When triclinic Cu4Ga3AlSe8 (space group No. 1) is calculated with HSE06, the calculated band gap with SOC is 1.53 eV.

We ran r2SCAN+rVV10 on monoclinic Rb3Ce2PaSe6 (space group No. 12) and found that its calculated band gap with SOC is 0.00 eV.

We ran r²SCAN on monoclinic Ba6Pt3Sb (space group No. 11) and found that its calculated band gap with SOC is 0.00 eV.

We ran r2SCAN+rVV10 on tetragonal RbCdSb (space group No. 129) and found that its calculated band gap with SOC is 0.00 eV.

We ran r²SCAN on monoclinic BaIr2Sb2 (space group No. 11) and found that its calculated band gap with SOC is 0.00 eV.

When orthorhombic Ba2ZnSb (space group No. 38) is calculated with r2SCAN+rVV10, the calculated band gap with SOC is 0.00 eV.

We ran HSE06 on orthorhombic Ba3In2Sn3 (space group No. 63) and found that its calculated band gap with SOC is 0.00 eV.

When tetragonal SrMnSb2 (space group No. 129) is calculated with r2SCAN+rVV10, the calculated band gap with SOC is 0.00 eV.

We ran HSE06 on monoclinic Ba5Au2O2 (space group No. 12) and found that its calculated band gap with SOC is 0.00 eV.

When monoclinic Ca3Pa2ZrN6 (space group No. 12) is calculated with HSE06, the calculated band gap with SOC is 0.00 eV.

When tetragonal Eu2UF8 (space group No. 139) is calculated with r2SCAN+U, the calculated band gap with SOC is 0.00 eV.

We ran r²SCAN on LiPt7 (space group Fm-3m) and found that its calculated band gap with SOC is 0.00 eV.

When tetragonal Ir2GaAl (space group No. 123) is calculated with r²SCAN, the calculated band gap with SOC is 0.00 eV.

We ran r²SCAN on Ni12IrZn3 (space group P4/mmm) and found that its calculated band gap with SOC is 0.00 eV.

When La3PtSi3 (space group Imm2) is calculated with r²SCAN, the calculated band gap with SOC is 0.00 eV.

When rhombohedral platinum ditelluride (space group No. 166) is calculated with HSE06, the calculated band gap with SOC is 0.00 eV. When PtTe2 (1T monolayer, P-3m1) is measured, the band gap is 0.51 eV (monolayer, film, scanning tunneling spectroscopy).

We ran r2SCAN+rVV10 on tetragonal Cu3AlTe4 (space group No. 121) and found that its calculated band gap with SOC is 0.00 eV.

We ran r²SCAN on Cu4Au2Al (space group Cmmm) and found that its calculated band gap with SOC is 0.00 eV.

We ran r²SCAN on orthorhombic YMg14Hf (space group No. 38) and found that its calculated band gap with SOC is 0.00 eV.

When tetragonal CuNiTeO6 (space group No. 102) is calculated with r2SCAN+U, the calculated band gap with SOC is 0.00 eV.

When CrHfN (space group P4/nmm) is calculated with r²SCAN, the calculated band gap with SOC is 0.00 eV.

We ran HSE06 on Y6Sb2Te3S (space group C2/m) and found that its calculated band gap with SOC is 0.00 eV.

When tetragonal Pd9In2Te (space group No. 123) is calculated with r²SCAN, the calculated band gap with SOC is 0.00 eV.

When rhombohedral K3Ce3PuS8 (space group No. 166) is calculated with r2SCAN+rVV10, the calculated band gap with SOC is 0.00 eV.